Computed values

1. Sc5RhZn4 (P4/mmm): vdW-DF-C09 (remark: doubtful: it includes the strain energy of another functional's geometry) formation energy per atom -0.55 eV per atom
2. In3Al2N2As3 (Imm2, #44): PET-MAD-S 1.6+D3(BJ) (machine-learned potential) formation energy per atom -0.31 eV per atom
3. YCoRuGe2 (I-4m2, #119): OFR2 formation energy per atom -0.63 eV per atom
4. TiZnCd2 (P4/mmm): SevenNet-l3i5 (machine-learned potential) formation energy per atom -0.05 eV per atom
5. Y4Ti3O12 (R-3, #148): r²SCAN formation energy per atom -3.69 eV per atom
6. Co2NiIr2Al5 (P1, #1), P1 order: GGA-PBEsol formation energy per atom -0.74 eV per atom
7. Sc4InGaN2 (P-6m2): LDA formation energy per atom -1.44 eV per atom
8. NaCl-type NpBi: r²SCAN formation energy per atom -0.52 eV per atom
9. La3Ni2N3P2 (I4/mmm, #139): optB88-vdW (remark: doubtful: it includes the strain energy of another functional's geometry) formation energy per atom -1.33 eV per atom
10. CaPb2Te3 (Immm, #71): r²SCAN formation energy per atom -0.97 eV per atom
11. Ru3Si (Fm-3m): r²SCAN formation energy per atom -0.02 eV per atom
12. Hf3PtS2Se6 (P2/m, #10): r²SCAN+rVV10 (remark: doubtful: it includes the strain energy of another functional's geometry) formation energy per atom -1.25 eV per atom
13. Pt2Zn4AlSi (P-6m2): PET-OMAD-S (machine-learned potential) formation energy per atom -0.45 eV per atom
14. Sc2PdAg (Fm-3m): HSE formation energy per atom -0.66 eV per atom
15. NaTbTe2 (R-3m, #166): MACE-MPA-0 (machine-learned potential) formation energy per atom -1.36 eV per atom
16. LiTiPb2O6 (I4/m, #87): r²SCAN+rVV10 (remark: doubtful: it includes the strain energy of another functional's geometry) formation energy per atom -1.77 eV per atom
17. Heusler MnCo2Sn: LDA (remark: doubtful: it includes the strain energy of another functional's geometry) formation energy per atom -0.03 eV per atom; vs experiment: formation enthalpy -62.5 kJ/mol (give or take 0.029, at 298 K, by direct synthesis calorimetry)
18. Ti5Mo (P6/mmm, #191): r²SCAN formation energy per atom 0.04 eV per atom
19. AlB2-type CrB2: RPA@PBEsol (remark: doubtful: it includes the strain energy of another functional's geometry) formation energy per atom -0.32 eV per atom; vs experiment: formation enthalpy -119.4 kJ/mol (298 K, solute-solvent drop calorimetry)
20. Nb3Co4Ge4 (Immm, #71): r²SCAN formation energy per atom -0.30 eV per atom
21. YReNi4 (F-43m, #216): BEEF-vdW formation energy per atom -0.01 eV per atom
22. Au4InSn2Sb (I4/mmm): rVV10 formation energy per atom -0.15 eV per atom
23. Al3BP4 (Amm2, #38): HSE formation energy per atom -0.46 eV per atom
24. YInCO (P6_3mc, #186): revTPSS formation energy per atom -1.20 eV per atom